TiMo7 in P2/m by PW91 -> theoretical energy band gap 0.0 eV
LaY2LuO6 in #156, ε_[0001] = +3%, uniaxial by DFT (PBE) -> theoretical energy band gap 3.9 eV
ScGe2SbTe5 in P3m1, +2% biaxial strain in the (0001) plane by HSEsol -> theoretical energy band gap 0.6 eV
Sr2HfPbO6 in C2/m by HSE06@PBE -> theoretical energy band gap 3.9 eV
Zn2Sn2P3As in #5, under biaxial strain of +1% in the (010) plane by HSE06@PBE -> theoretical energy band gap 1.3 eV
Cs2SiSe3 in #12, strained +1.8% in shear between [001] and [010] by PBE+D3(BJ) -> theoretical energy band gap 2.1 eV
SnP3 in R-3m, +4.5% uniaxial strain along [0001] by optB88-vdW -> theoretical energy band gap 0.0 eV
tetragonal WSi2, (001) biaxial strain, ε_∥ = -2.4%, ε_⊥ = 0 by r2SCAN meta-GGA -> theoretical energy band gap 0.0 eV [experiment: WSi2 (hexagonal, P6222): band gap 0.4 eV (film, resistivity vs temperature)]
HfVN2 in #187 by MS2 -> theoretical energy band gap 0.0 eV
SnSSe in Cm, +1.6% biaxial strain in the (001) plane, other dimensions held by HSE06@PBE -> theoretical energy band gap 1.4 eV [experiment: SnSSe (alloy, P-3m1): band gap 1.59 eV (nanostructure, diffuse reflectance)]
BeCdNI in #156, at a pressure of 5 GPa by HSE06 hybrid DFT -> theoretical energy band gap 1.9 eV
Cd2HfTiO6 in #146, under biaxial strain of -1% in the (0001) plane by DFT (PBEsol) -> theoretical energy band gap 2.5 eV
ordered Cd0.875Hg0.125Se in #8 by DFT (PBEsol) -> theoretical energy band gap 0.3 eV
ordered In0.5Al0.5N in #156 by HSE06@PBE -> theoretical energy band gap 2.1 eV [experiment: In0.5Al0.5N (alloy, wurtzite, P63mc): optical gap 2.56 eV (film, sputtered on sapphire, degenerate n-type 10^20-10^21 cm-3, Burstein-Moss shifted)]
ZnCd5Te6 in #157, under biaxial strain of +2% in the (0001) plane by SCAN -> theoretical energy band gap 0.9 eV
BaSi6N8 in #44, strained +3.6% in shear between [001] and [010] by HSE06@PBE -> theoretical energy band gap 4.6 eV
Sn7ZnO8 in #25 by DFT-LDA -> theoretical energy band gap 0.6 eV
KCo2In9 in #191, at a pressure of 0.5 GPa by DFT (PBE) -> theoretical energy band gap 0.0 eV
SnSi2O6 in #5, at the lattice parameters of TiSi2O6 by HSE06 hybrid DFT -> theoretical energy band gap 5.2 eV
TaNbCN in #123 by r²SCAN+rVV10 -> theoretical energy band gap 0.0 eV
CsKAgInCl6 in #119 by HSEsol -> theoretical energy band gap 2.1 eV
GeBr4 in #14, under biaxial strain of +3% in the (001) plane by HSE06@PBE -> theoretical energy band gap 4.2 eV
GaSbO4 in #152 by DFT-LDA -> theoretical energy band gap 2.0 eV
GeBiSbTe4 in #12, under biaxial strain of -2.4% in the (001) plane by RPBE -> theoretical energy band gap 0.0 eV [experiment: unstrained GeBiSbTe4 (trigonal, R-3m): band gap 0.2 eV]